Computed values

Within hybrid DFT (HSE06), Ge3Bi2Te6 (space group R-3m) (+5.4% [1-100]/[0001] shear strain) is found to have a calculated energy gap of 0.88 eV. Experimentally, unstrained Ge3Bi2Te6 (R-3m) has a band gap of 0.24 eV (0 K, intrinsic conductivity against temperature). Within HSE06+D3, Xe (xenon) (space group Fm-3m) (at 4 GPa) is found to have a calculated energy gap of 7.55 eV. When Xe (solid, Fm-3m) at ambient pressure is measured, the band gap is 9.28 eV (exciton absorption spectrum). C28H18P6 (space group P-1) was studied in HSE06+D3, where its calculated energy gap equals 1.89 eV. GaAlO3 (space group R3c) was studied in HSEsol, where its calculated energy gap equals 6.05 eV. As measured, GaAlO3 (alloy, R-3c) has a band gap of 6.45 eV (film, XPS energy-loss onset). Within hybrid DFT (HSE06), HgNaSe (space group C2/m) (remark: doubtful: it relaxed to a cell whose proportions differ from the given one's by over 8%) is found to have a calculated energy gap of 2.23 eV. YbNaCs2I6 (space group Fm-3m) was studied in DSH (remark: 4f levels left out), where its calculated energy gap equals 5.61 eV. Within DFT (r2SCAN), foordite (tin niobate) ((001) in-plane biaxial strain of +4.5%) is found to have a calculated energy gap of 2.13 eV. In the lab, unstrained SnNb2O6 (C2/c) shows an optical gap of 2.33 eV (roughly, with about 2.45 eV in most powders from a flux, at an unstated temperature, by diffuse reflectance). Ta2V4FeIr (space group Pm) (-0.5% uniaxial strain along [010]) was studied in hybrid DFT (HSE06), where its calculated energy gap equals 0.00 eV. Sn2InNi3 (space group P6/mmm) was studied in r²SCAN-L, where its calculated energy gap equals 0.00 eV. BaSeP2O8 (space group C2/m) (-4.5% biaxial strain parallel to (001), zero out-of-plane strain) was studied in optB88-vdW, where its calculated energy gap equals 3.16 eV. Within SCAN+rVV10, In3ScS6 (space group R-3) ((10-10) in-plane biaxial strain of +1%) is found to have a calculated energy gap of 1.48 eV. Within r²SCANh, LuYSrF8 (space group C2) is found to have a calculated energy gap of 8.85 eV. Cr2NbWN4 (space group P3m1) (+1.6% biaxial strain in the (0001) plane) was studied in hybrid DFT (HSE06), where its calculated energy gap equals 0.00 eV. Within hybrid DFT (HSE06), Pt2CoTi2Si4 (space group P-3m1) is found to have a calculated energy gap of 0.00 eV. Within DFT (PBEsol), RuTiHf2 (space group P4/mmm) ((001) in-plane biaxial strain of -1.5%) is found to have a calculated energy gap of 0.00 eV. Within TASK, SnO2 (tin(IV) oxide) (space group Fd-3m) is found to have a calculated energy gap of 3.61 eV. Experimentally, SnO2 (rutile, P42/mnm) has a band gap of 3.8 eV (powder, UV-vis-NIR diffuse reflectance).